Computed values

B2 RuTi was studied in PET-OMat-S (machine-learned potential) (remark: without LO-TO splitting), where its ω_max(Γ) equals 214 cm⁻¹.
Within GGA-PBE, cubic Sn2Gd2O7 (Fd-3m, #227) ((001)-plane biaxial strain: -4.5%) is found to have a largest on-site spin moment of 6.771 μ_B, an E_strained − E_unstrained of 59.53 meV/atom and an average of the two in-plane principal stresses (tension taken as positive) of -16.23 GPa. Experimentally, unstrained Sn2Gd2O7 (pyrochlore, Fd-3m) has an ordered moment of 6 μB (for Gd, 0.1 K, powder neutron diffraction).